{"formula": "tetragonal TiSnO4", "sg": "I-4m2, No. 119", "xc": "r²SCAN+D3(BJ)-ATM", "volume [Å³ per atom]": 12.6}
{"formula": "TaW3Ag2", "sg": "Cmmm", "xc": "DFT-PBEsol", "calculated band gap [eV]": 0.00}
{"formula": "orthorhombic Ag2SiS3", "sg": "Cmc21, No. 36", "xc": "MS1", "hole mass (harmonic mean over directions) [m_e]": 1.127}
{"formula": "rhombohedral ZnSe", "sg": "R3m, No. 160", "experiment": "ZnSe (F-43m): electronic permittivity 6.2, refractive index 2.4 (at 2500 nm)", "xc": "DFT-PBEsol", "remark": "doubtful", "mean electronic relative permittivity": 7.293, "long-wavelength refractive index (mean over directions)": 2.700}
{"formula": "trigonal NaScTe2", "sg": "P-3m1, No. 164", "xc": "DFT (LDA)", "remark": "doubtful: it includes the strain energy of another functional's geometry", "energy of formation [eV per atom]": -1.19}
{"formula": "tetragonal Ca2Ag", "sg": "I4/mcm, No. 140", "xc": "DFT-r2SCAN", "lattice constant a [Å]": 7.480, "lattice constant c [Å]": 6.663, "density [g/cm³]": 3.350, "mean distance to the nearest neighbour [Å]": 3.222}
{"formula": "tetragonal LaCuAl2Ga", "sg": "I4mm, No. 107", "xc": "DFT-PBEsol", "bulk modulus [GPa]": 90}
{"formula": "rhombohedral NiCu2In4", "sg": "R-3m, No. 166", "case": "biaxially strained by +1% in the (0001) plane", "xc": "DFT-r2SCAN", "lattice constant a [Å]": 4.267, "lattice constant c [Å]": 25.80, "density [g/cm³]": 7.897, "mean distance to the nearest neighbour [Å]": 2.558, "shortest distance from Cu to its first shell of neighbours [Å]": 2.401, "longest distance from Cu to its first shell of neighbours [Å]": 2.814}